cubic BaZrO3 (Pm-3m, No. 221)
functional: SevenNet-0 (machine-learned potential)
V/N: 15.4 Å³ per atom
measured: volume = 14.73 Å³/atom (diffraction)

AuSbSe2 (P3m1, No. 156)
functional: DFT (PBEsol)
formation enthalpy: 0.08 eV/atom

In4Ga3P7 (R3m, No. 160)
functional: DFT (PBE)
density ρ: 4.369 g/cm³
⟨dNN⟩: 2.459 angstrom
lattice constant a: 4.077 angstrom
unit cell dimension c: 70.14 angstrom
mean distance d_avg of the 4 nearest atoms from the P site: 2.501 angstrom

Mn2Pd3Ni3 (P4mm, No. 99)
functional: DFT-LDA
DOS within ~0.2 eV of EF: 1.134 states/eV per atom
spin polarisation near the Fermi level: 4.04 %
largest local magnetic moment (spin contribution): 3.415 Bohr magnetons

KScCuO3 (Imm2, No. 44)
functional: DFT (PBE)
calculated energy band gap: 0.00 eV

Co2PtSi6 (I4/mmm, No. 139)
functional: DFT (PBE)
V/N: 13.9 Å³ per atom

Mg3CdF8 (Cmmm, No. 65), [100] axis strained uniaxially by +3%
functional: vdW-DF
CBM effective mass: 0.58 m_0

ScInO3 (R32), +3% biaxial strain in the (0001) plane
functional: optB86b-vdW
calculated lowest direct bandgap: 2.631 eV